compound  space group  case  functional  remark  result  expt.
rhombohedral ZrAl$_2$SrO$_6$  R32  -  HSE06@PBE  -  calculated minimum direct band gap 5.527 eV  -
TiCu3Al8  C222  -  DFT-PBEsol  -  volume per atom 15.5 A^3/atom  -
ordered In$_{0.5}$Ga$_{0.5}$Te  -  nanosheet  HSE06@PBE  -  calculated minimum direct band gap 1.997 eV  -
Ba2HfZrO6  P4/mmm  at 1.5 GPa  vdW-DF  -  calculated minimum direct band gap 3.603 eV  -
orthorhombic ordered PbZr$_{0.5}$Ti$_{0.5}$O$_3$  Pmm2  -2% uniaxial deformation along [001]  DFT (LDA)  -  calculated minimum direct band gap 2.281 eV  -
trigonal CuCo$_2$W  P3m1  -  EAM (force field)  without LO-TO splitting  top zone-centre optical mode 277 1/cm  -
tetragonal Ta$_5$Ge$_3$  I4/mcm  (001) biaxial strain, ε = +3.6%  PET-MAD-S 1.6 (machine-learned potential)  -  volume per atom 17.3 A^3/atom  -
tetragonal MnBaSb$_2$  I4/mmm  (001) biaxial strain, ε = +1%  DFT-PBE  -  volume per atom 30.9 A^3/atom  unstrained MnBaSb2 (I4/mmm): volume = 31.22 Å³/atom (diffraction)
cubic ordered Si$_{0.5}$Ge$_{0.5}$C$_2$N$_4$  P-43m  -  DFT-PBE  -  calculated bandgap energy 4.40 eV  -
PtCo3SiS2  R-3m  at 20 GPa  PET-OMat-S (machine-learned potential)  -  volume per atom 12.0 A^3/atom  -
orthorhombic TaTiSi$_2$  Pmmm  -  PET-MAD-S 1.6 (machine-learned potential)  -  volume per atom 15.0 A^3/atom  -
trigonal Cd$_3$PSb  P3m1  2 GPa  revPBE+D3(BJ)  -  volume per atom 22.6 A^3/atom  -
monoclinic FeNa$_4$O$_3$  Cc  magnetic moments reversed on every other (001) plane  DFT-HSE06  -  calculated bandgap energy 2.61 eV  -
Ge4Se3Te  Pm  -  DFT (LDA)  -  calculated bandgap energy 0.43 eV  -
Cd4SeTe3  P3m1  -2% biaxial strain in the (0001) plane  DFT-PBE  doubtful: the gap is so narrow that the bands may be inverted  electron band mass 0.04 m₀  -
cubic perovskite TaLiO$_3$  -  -  DFT-r2SCAN  doubtful  direction-averaged hole mass m$_h$ (harmonic mean) 1.605 m₀  -
ordered Sn$_{0.5}$Ge$_{0.5}$S$_{0.75}$Te$_{0.25}$  -  nanosheet  SCAN  doubtful: it includes the strain energy of another functional's geometry  E$_{form}$ -0.22 eV/atom  -
Ni3Au2Cd3  Pmmm  -0.8% biaxial strain in the (001) plane  PET-OMAD-S (machine-learned potential)  -  lowest zone-centre optic mode frequency (negative when imaginary) 60.66 1/cm  -
cubic Ni$_6$PtMn  Fm-3m  +1.5% strain along [001], no Poisson relaxation  SevenNet-l3i5 (machine-learned potential)  -  elastic strain energy 2.033 meV atom⁻¹; uniaxial tensile stress (negative in compression) 3.704 GPa  -
Cd2ZnTe3  Cm  Cm order  revPBE+D3(BJ)  -  calculated bandgap energy 0.93 eV  -
cubic MgHF  F-43m  -  TPSS  doubtful  electron band mass 0.48 m₀  -
rutile HfO$_2$  -  -  GW (G₀W₀@PBE)  -  calculated bandgap energy 5.75 eV  HfO2 (monoclinic, P21/c): band gap = 5.54 eV (single crystal, optical measurement quoted from earlier work)
rhombohedral Al$_4$C$_3$  -  +3.6% biaxial strain in (11-20), no Poisson relaxation  DFT-PBE  -  calculated minimum direct band gap 1.788 eV  -
spinel Hf$_3$N$_4$  -  -  PBE0@PBE  -  calculated bandgap energy 2.63 eV  Hf3N4 (cubic (c-Hf3N4), I-43d): band gap = 1.8 eV
ordered MoSe$_{0.5}$Te$_{1.5}$  -  nanosheet, uniaxially strained by -0.5% along a shortest lattice vector  DFT-r2SCAN  doubtful  CBM depth below vacuum 4.03 eV  -
hexagonal PbGe$_3$  P6$_3$mc  -  LAK  doubtful: it includes the strain energy of another functional's geometry  E$_{form}$ 0.19 eV/atom  -
monoclinic PtCo$_4$Si$_{10}$  C2/m  -  DFT-r2SCAN  -  volume per atom 13.1 A^3/atom  -
orthorhombic Ni$_3$HgOF$_6$  Cmc2$_1$  -  PBE+U  -  magnetic moment per atom 0.00 Bohr magnetons per atom  -
tetragonal ScLi  P4/mmm  -  DFT-PBEsol  -  electronic density of states near the Fermi level (within about 0.2 eV) 1.301 states/eV per atom; energy measured from that of the P4/nmm ordering with an unlike-pair fraction of 17% 67.14 meV atom⁻¹  -
PtFe  P-6m2  -  SevenNet-0 (machine-learned potential)  -  E$_{form}$ -0.10 eV/atom  PtFe (P4/mmm): formation enthalpy = -45.9 kJ/mol (give or take 0.02)
orthorhombic TiSO$_5$  Pnma  +1.6% biaxial strain in (100), no Poisson relaxation  DFT-PBE  -  average nearest-neighbor distance ⟨d$_{NN}$⟩ 1.575 Å; smallest first-neighbour distance of sulfur 1.467 Å; maximum distance from S to its first-shell neighbors 1.498 Å  -
cubic Pt$_6$MgBaO$_8$  Pm-3  -  LDA (VWN)  doubtful  electronic density of states near the Fermi level (within about 0.4 eV) 0.248 states/eV per atom  -